crystal & symmetry & case & experiment & functional & remark & result \\
\hline
AuIn & Cmmm & at 6 GPa & - & GGA-PBE & - & longest Au–X distance (X = first-shell neighbor) 2.991 Å; volume change -8.457 % \\
Pt₂NiCu₃ & P-3m1 & -1% biaxial strain parallel to (0001) & - & GGA-PBE & - & V/N 13 Å³ per atom \\
VRuO₄ & Cmmm & uniaxial strain ∥ [001]: +1.2% & - & GGA-PBE & - & V/N 10 Å³ per atom \\
Cr3Si-type Mo₃Os & - & +2.4% biaxial strain parallel to (001) & - & GGA-PBEsol & - & lowest zone-center optical phonon frequency (negative if imaginary) 82.36 cm^-1 \\
BaPbZrNbO6 & Pmm2 & - & - & r2SCAN meta-GGA & - & electronic DOS in a window of about ±0.2 eV centered on the Fermi energy 0.297 states/eV per atom \\
hcp Zn & - & - & volume = 15.21 Å³/atom (diffraction) & GGA-PBE & - & V/N 14 Å³ per atom \\
LiInSnSb₂ & P-4m2 & - & - & SCAN & - & electronic DOS in a window of about ±0.2 eV centered on the Fermi energy 0.395 states/eV per atom \\
ordered In₀.₅Ga₀.₅P₀.₅As₀.₅ & Pm & +3% equibiaxial strain in (100), other strain components zero & - & GW (G0W0@PBE) & doubtful: the step to a band edge, which was taken from another method's bands, may not hold here & computed band-gap energy 0.0 eV \\
Hf₃S₂Se₂Te₂ & - & 2D form, -0.5% equibiaxial in-plane strain & - & r2SCAN meta-GGA & - & E_vac − EF 4.9 eV \\
Sr4AlVO8 & C2/m & - & - & r2SCAN meta-GGA & - & V/N 13 Å³ per atom \\
SrSnS₃ & R3m & at 2 GPa & - & GGA-PBE & - & unit-cell edge length a 4.029 Å; lattice constant c 25.34 Å; crystal density 4.232 g/cm3; mean nearest-neighbor separation 2.743 Å; shortest Sn–neighbor distance in the first coordination shell 2.633 Å; longest Sn–X distance (X = first-shell neighbor) 2.840 Å \\
AuAg₃Sn₄ & P2/m & - & - & GGA-PBEsol & - & ΔEf -0.1 eV atom⁻¹ \\
ordered SrBiO₂Br₀.₅Cl₀.₅ & Amm2 & - & - & GGA-PBE & - & unit-cell edge length a 5.705 Å; unit-cell parameter b 5.829 Å; lattice constant c 12.98 Å; crystal density 5.945 g/cm3; mean nearest-neighbor separation 2.510 Å; shortest Sr–neighbor distance in the first coordination shell 2.499 Å \\
wurtzite MgTe & P6₃mc & -0.75% biaxial strain parallel to (0001) & - & rSCAN & - & harmonic average of the effective mass of holes over crystal directions 0.503 m_e \\
Ga5P3As2 & R3m & +1% uniaxial strain along [0001] & - & CHGNet 0.3.0 (machine-learned potential) & - & V/N 22 Å³ per atom \\
tetragonal ZrO₂ & - & -4.5% equibiaxial strain in (100), other strain components zero & - & DFT-LDA & - & effective mass of electrons 0.73 m_e \\
MnAg₃ & Pmm2 & - & - & PET-OMat-S (machine-learned potential) & - & lowest zone-center optical phonon frequency (negative if imaginary) 73.02 cm^-1 \\
ordered Sn₀.₅Ge₀.₅O₂ & I-4m2 & uniaxial strain ∥ [001]: +2.4% & - & HSE06@PBE & - & computed minimum direct band gap 3.004 eV \\
MgCu₂SnTe₄ & I-4 & uniaxial strain ∥ [001]: -0.5% & - & GGA-PBEsol & - & unit-cell edge length a 6.173 Å; lattice constant c 12.26 Å; crystal density 5.548 g/cm3; mean nearest-neighbor separation 2.607 Å; shortest Sn–neighbor distance in the first coordination shell 2.809 Å; longest Sn–X distance (X = first-shell neighbor) 2.809 Å \\
ordered Mg₀.₅Cd₀.₅Al₀.₅Ga₁.₅O₄ & R3m & - & - & MACE-MPA-0 (machine-learned potential) & without LO-TO splitting & highest phonon wavenumber at q = 0 (without LO–TO splitting) 720 cm^-1 \\
Hg2SSe & P3m1 & - & - & r2SCAN meta-GGA & - & elastic tensor component C44 11.44 GPa; Poisson's ratio (Hill) 0.380; aggregate compressional wave velocity VP 3.068 km/s; transverse wave speed cT in a polycrystalline solid 1.348 km/s; Debye temperature from elastic constants 149.4 K \\
ordered W₀.₅Mo₀.₅S₂ & - & 2D form, +2.25% equibiaxial in-plane strain & - & HSE06 hybrid DFT & - & electron affinity (EA) 4.3 eV \\
NbZrC₂ & P3m1 & - & - & MACE-MPA-0 (machine-learned potential) & - & V/N 14 Å³ per atom \\
HgZn₅Te₆ & Cm & -1% biaxial strain parallel to (100) & - & DFT-LDA & - & effective mass of electrons 0.06 m_e \\